Simulation summary

We ran PBEsol on Li₂SiN₂ in I4/mmm, #139 and found that its calculated smallest direct gap is 1.641 eV. When Mo₂NbW in Fm3̄m, #225 (on the lattice of TaNbMo2) is calculated with r²SCAN, the phonon-limited resistivity at 300 K is 5.5 μΩ cm. We ran vdW-DF2 on LiGa in Fd-3m (-3% biaxial strain in the (001) plane, other dimensions held) (remark: without LO-TO splitting) and found that its top optical phonon is 321 cm-1. We ran PBEsol on AlB2-type TiB₂ in P6/mmm, #191 (at 2.5 GPa) and found that its bulk modulus is 275 GPa. When TiB2 (P6/mmm) at ambient pressure is measured, the bulk modulus is 250 GPa (single crystal, 300 K, rectangular parallelepiped resonance). When Al₂ScN₃ in P3m1, #156 is calculated with GLLB-SC, the mean electron mass is 1.11 m_e. We ran optB88-vdW on MoNi in Pm3̄m, #221 and found that its volume is 13.4 Å³/atom. When rock-salt SrTe (-0.8% biaxial strain in the (001) plane) is calculated with PBEsol, the density is 5.010 g/cm³, the mean distance to the nearest neighbour is 3.281 Å, the shortest distance from Te to its first shell of neighbours is 3.281 Å, the longest distance from Te to its first shell of neighbours is 3.314 Å and the strain normal to the (001) plane is 0.193 %. Experimentally, unstrained SrTe (rock-salt, Fm-3m) has a density of 4.83 g/cm³. We ran r²SCAN on rock-salt LiCl in Fm-3m and found that its calculated smallest direct gap is 7.313 eV. Experiment gives it a band gap of 9.4 eV (rock salt, mostly low-temperature values). We ran r²SCAN on Ag in Fm-3m and found that its phonon-limited resistivity at 300 K is 1.8 μΩ cm. Measurements on Ag (Fm-3m) find a resistivity of 1.63 μΩ cm (fcc). We ran PET-OMAD-S (machine-learned potential) on InP and found that its Vickers hardness (empirical estimate) is 4.773 GPa, its longitudinal speed of sound in a polycrystal is 4.709 km/s, its transverse speed of sound in a polycrystal is 2.577 km/s and its elastic Debye temperature is 290.9 K. Measurements on it find a microindentation hardness of 4.3 GPa (300 K), a longitudinal speed of sound of 5.13 km/s, a transverse speed of sound of 3.1 km/s and a Debye temperature of 420 K. We ran r²SCAN on VHf₂CN₂ in P3m1, #156 and found that its resistivity times mean free path, ρλ (in the basal plane) is 10.09 10⁻¹⁶ Ω m², its resistivity times mean free path, ρλ (along c) is 32.19 10⁻¹⁶ Ω m², its Poisson's ratio (Hill average) is 0.221, its longitudinal speed of sound in a polycrystal is 6.540 km/s, its transverse speed of sound in a polycrystal is 3.915 km/s and its elastic Debye temperature is 581.2 K. When NiI in Fm3̄m, #225 is calculated with PBEsol, the energy of formation is 0.07 eV/atom. We ran HSE06 on Al₂BP₃ in I4̄m2, #119 (-0.5% uniaxial strain along [100]) and found that its calculated smallest direct gap is 1.758 eV. We ran r²SCAN+D3(BJ) on hcp Li in P63/mmc and found that its volume is 20.2 Å³/atom. In experiments on it, the volume is 21.34 Å³/atom (78 K, diffraction). We ran LDA on rock-salt PbSe in Fm3̄m, #225 and found that its volume is 27.5 Å³/atom. In experiments on it, the volume is 28.71 Å³/atom (diffraction). We ran PBEsol on Pb₃Y in Pm3̄m, #221 (on the lattice of YIn3) and found that its mean distance to the nearest neighbour is 3.230 Å and its mean distance from the Pb site to its 12 nearest neighbours is 3.230 Å.